ordered WSe1.5Te0.5 (space group Imm2, #44) was studied in PBE+D3(BJ) (remark: doubtful), where its hole effective mass (harmonic mean over directions) equals 0.975 m_0.
Within HSE06@PBE, a sheet of W2Se3S is found to have a calculated E_g (direct) of 2.198 eV.
tetragonal SiS2 (space group I-42d) was studied in PBE, where its softest optical mode frequency at q = 0 (negative if unstable) equals 111.8 cm⁻¹.
Within r2SCAN, AuAg9In2 (space group Cmmm) is found to have a cell parameter a of 5.828 Å, a b-axis length of 17.69 Å, a length of lattice vector c of 4.201 Å, a density of 10.71 g/cc, an average nearest-neighbour interatomic distance of 2.905 Å and a shortest In–neighbor distance in the first coordination shell of 2.914 Å.
ScGe2SbSe5 (space group P3m1, #156) was studied in rev-vdW-DF2, where its average volume per atom equals 24.1 Å³ per atom.
Within LDA, ordered InSe0.5S0.5 (space group Cm, #8) (remark: doubtful: it includes the strain energy of another functional's geometry) is found to have an energy per atom referenced to the Cm-ordered phase with 39% unlike pairs of 1.715 meV atom⁻¹.
beryllium (space group P63/mmc, #194) (at 12 GPa) was studied in PET-OMAD-S (machine-learned potential), where its softest optical mode frequency at q = 0 (negative if unstable) equals 497.1 cm⁻¹.
SnZnSe2 (space group R-3m, #166) was studied in PBE, where its average volume per atom equals 23.8 Å³ per atom.
Within WC, cubic BaFeO3 (space group Pm-3m, #221) (spins ferromagnetic) is found to have a net magnetization of 0.71 μ_B/atom. Experimentally, BaFeO3 (cubic perovskite, Pm-3m) has a saturation moment per atom of 0.7 μB (powder, in a saturating field, magnetisation).
Within PBEsol, Hf3WO8 (space group Pmmm) (+3% biaxial strain in the (001) plane) is found to have a cell parameter a of 3.644 Å, a b-axis length of 5.108 Å, a length of lattice vector c of 6.879 Å, a density of 10.99 g/cc, an average nearest-neighbour interatomic distance of 2.154 Å and a shortest O–neighbor distance in the first coordination shell of 2.138 Å.
Within PBE, BeCo2O3 (space group Imm2) (-3% biaxial strain in the (001) plane, other dimensions held) is found to have a largest atomic spin magnetic moment of 2.129 μB, a strain-induced change in total energy of 19.48 meV atom⁻¹ and a mean in-plane normal stress in the tension-positive convention of -10.98 GPa.
Within PBE, SmLaSb2Te2 (space group P4mm, #99) is found to have a calculated bandgap of 0.00 eV.
CdMnTe2 (space group Cm, #8) was studied in PBEsol, where its largest atomic spin magnetic moment equals 4.115 μB.
Within PBE, Li2CdSiO4 (space group C2221) (+1.5% uniaxial strain along [001]) is found to have a cell parameter a of 7.456 Å, a b-axis length of 8.041 Å, a length of lattice vector c of 6.485 Å, a density of 3.731 g/cc, an average nearest-neighbour interatomic distance of 1.803 Å and a shortest Cd–neighbor distance in the first coordination shell of 2.171 Å.
Within PBE, ordered Ba0.5Sr0.5Ga4 (space group C2/m, #12) (+1% uniaxial strain along [100]) is found to have an average volume per atom of 22.8 Å³ per atom.
ordered Si0.375Ge0.625 (space group P-43m, #215) (+0.5% biaxial strain in the (001) plane) was studied in PBE, where its strain-induced change in total energy equals 0.496 meV atom⁻¹ and its mean in-plane normal stress in the tension-positive convention equals 0.702 GPa.
Ge2Ga2O5 (space group P-3m1, #164) (at 1.5 GPa) was studied in rev-vdW-DF2, where its cell parameter a equals 3.093 Å, its length of lattice vector c equals 12.66 Å, its density equals 5.774 g/cc, its average nearest-neighbour interatomic distance equals 2.126 Å, its shortest O–neighbor distance in the first coordination shell equals 1.917 Å and its longest center-to-vertex distance in the O coordination polyhedron equals 2.336 Å.
MgGeSi2As4 (space group I-4, #82) was studied in PET-OMat-S (machine-learned potential), where its average volume per atom equals 24.2 Å³ per atom.
PbSrTi2O6 (space group P4mm, #99) (+3% uniaxial strain along [110]) was studied in PBEsol, where its calculated bandgap equals 1.81 eV. In experiments on Pb0.5Sr0.5TiO3 (alloy), the optical gap is 3.55 eV (film).
Within WC, trirutile-type magnesium ditantalate is found to have a calculated E_g (direct) of 2.937 eV. Measurements on it find a band gap of 4.28 eV (absorption edge in optical transmission).
CrB-type CaSi (space group Cmcm) (at 6 GPa) was studied in PBE (remark: doubtful), where its avg. Fermi velocity v_F equals 3.422 10⁵ m/s.
HfSnSi2O8 (space group I-4m2) was studied in MS2 (remark: doubtful: it includes the strain energy of another functional's geometry), where its formation energy from the elements equals -2.83 eV per atom.
Within SevenNet-l3i5 (machine-learned potential), ordered Sn0.5Si0.5O2 (space group Cmmm, #65) (-1% biaxial strain in the (001) plane) is found to have an average volume per atom of 10.0 Å³ per atom.
Within PBE, TaNbO5 (space group P21/m, #11) (-2.4% uniaxial strain along [010]) is found to have a cell parameter a of 3.903 Å, a b-axis length of 7.577 Å, a length of lattice vector c of 6.788 Å, a density of 6.040 g/cc, an average nearest-neighbour interatomic distance of 1.910 Å and a shortest O–neighbor distance in the first coordination shell of 1.892 Å.